DFT results

stibnite Sb₂S₃ by r2SCAN+D4 -> unit cell dimension a 11.543 Å, unit-cell edge length b 3.840 Å, c-axis length 11.248 Å [observed: a = 11.33, b = 3.83, c = 11.25 Å (diffraction, on the paper's own axes)]